DFT results

When CsSc5S8 [C2/m] is calculated with DFT (r2SCAN), the mean atomic volume is 23.1 Å^3/atom.

When SrNiAgGe2 [I-4m2] is calculated with DFT (r2SCAN), the mean atomic volume is 19.5 Å^3/atom.

When AgKTeF₆ [P3, trigonal] is calculated with DFT (r2SCAN), the mean atomic volume is 15.6 Å^3/atom.

As measured, BI3 (P63/m) has a volume of 38.96 Å³/atom (diffraction). We ran r2SCAN+rVV10 on BI₃ [P6₃/m, hexagonal] and found that its mean atomic volume is 38.0 Å^3/atom.

When SnRu₂P [Pmmn, orthorhombic] is calculated with DFT (r2SCAN), the mean atomic volume is 16.1 Å^3/atom.

We ran DFT (r2SCAN) on ordered Hf₀.₂Ti₀.₈Mn [P4/mmm, tetragonal] and found that its mean atomic volume is 15.0 Å^3/atom.

When CdCs₂Cl₃F [Immm, orthorhombic] is calculated with r2SCAN+rVV10, the mean atomic volume is 29.3 Å^3/atom.

When EuCeF₆ [Fm-3m, cubic] is calculated with DFT (r2SCAN), the mean atomic volume is 23.5 Å^3/atom.

When Al₂ZnIrBa [P4/mmm, tetragonal] is calculated with DFT (r2SCAN), the mean atomic volume is 22.8 Å^3/atom.

When SnAl₃Ga₂Sr₅ [P-6m2, hexagonal] is calculated with DFT (r2SCAN), the mean atomic volume is 28.0 Å^3/atom.

We ran r2SCAN+U on MnK₆F₈ [Fm-3m, cubic] and found that its mean atomic volume is 19.2 Å^3/atom.

We ran r2SCAN+U on Pu₂CaK₃O₉ [Cm, monoclinic] and found that its mean atomic volume is 15.4 Å^3/atom.

We ran DFT (r2SCAN) on Al₁₆Fe₃Hf₄ [P4/mmm, tetragonal] and found that its mean atomic volume is 16.0 Å^3/atom.

We ran DFT (r2SCAN) on SrCaZn3 [Cmcm] and found that its mean atomic volume is 25.5 Å^3/atom.

We ran DFT (r2SCAN) on Pu₂CoCsS₄ [Cmcm, orthorhombic] and found that its mean atomic volume is 25.3 Å^3/atom.

When Cd₂As₂PI [C2/c, monoclinic] is calculated with r2SCAN+rVV10, the mean atomic volume is 25.6 Å^3/atom.